DFT results

In experiments on CoTiO3 (R-3), the volume is 10.31 Å³/atom (diffraction). At the SevenNet-0 (machine-learned potential) level, CoTiO3 [R-3] shows a volume of 11 Å^3/atom.
According to DFT (PBEsol), tetragonal Ga5P2As2Sb [I-4m2] has a hole effective mass (harmonic mean over directions) of 0.102 mₑ, a G_H of 43.10 GPa, a VRH-averaged elastic modulus E of 107.5 GPa, a C11 of 136.9 GPa and a C12 of 25.16 GPa.
When GaAs (F-43m) is measured, the work function is 4.8 eV. According to DFT (PBE), hexagonal GaAs(11-20) surface [P6_3/mmc] (5.6 Å film) has a work function Φ of 5.1 eV.
At the PBE+D3(BJ) level, monoclinic Sn4S5Se3 [Cm] shows a cell length a of 13.45 Å, a b of 3.734 Å, a c-axis length of 12.92 Å, a mass per unit volume of 5.078 g/cm³, a ⟨d_NN⟩ of 2.619 Å and a lattice parameter β (conventional cell) of 118.5 deg.
According to DFT (PBE), the (0001) surface of β-Ge3N4 [P63/m] (4.7 Å film) has an ionisation energy of 6.1 eV.
At the PBE+D3(BJ) level, a 2D form of 1T-SnSSe (2 layers) shows an energy of cleavage of 0.4 J m⁻².
At the r2SCAN meta-GGA level, a neutral cadmium-site vacancy (site 7 of 8) in monoclinic Cd8Se5Te3 [Cm] (32-atom cell, from the pure elements) (remark: doubtful: it includes the strain energy of another functional's geometry) shows a formation enthalpy of 3.2 eV.
According to DFT (PBE), the (110) surface of NiCuAl [F-43m] (5.9 Å film) has a ⟨d_NN⟩ of 2.365 Å, a distance between the top and bottom atomic planes of the slab of 4.095 Å and a shortest interatomic distance of 2.329 Å.
According to WC, rock-salt GeC(001) surface (10.8 Å film) has a mean density of states in a window of roughly ±0.2 eV centred on E_F of 0.348 states/eV per atom.
According to DFT (PBE), ZnAlGaSe4 [I-4] has a static k value of 10.
At the MEAM (force field) level, monoclinic MnFe6(100) surface [C2/m] (13.1 Å film) shows a surface formation energy of 2.5 J m⁻².
At the DFT (PBEsol) level, rhombohedral Zn2Hg6SeSTe6 [R3m] shows a volume of 31 Å^3/atom.